{"formula": "tetragonal NiCoSi2", "sg": "P4mm, no. 99", "xc": "AM05", "volume [Å3/atom]": 11.1}
{"formula": "C54 titanium disilicide", "xc": "TM", "volume [Å3/atom]": 13.8, "experiment": "volume = 14.14 Å³/atom (diffraction)"}
{"formula": "tetragonal SnCeMg", "sg": "I4/mmm, no. 139", "xc": "PBEsol", "polycrystalline transverse sound velocity [km/s]": 2.392, "elastic-constant Debye temperature TD [K]": 265.9}
{"formula": "rhombohedral PbK2Se2O8", "sg": "R-3m, no. 166", "case": "-0.8% biaxial strain in the (11-20) plane", "xc": "PBEsol+D3", "strain energy per atom [meV/atom]": 0.500, "half-trace of the in-plane stress tensor (compression negative) [GPa]": -0.666}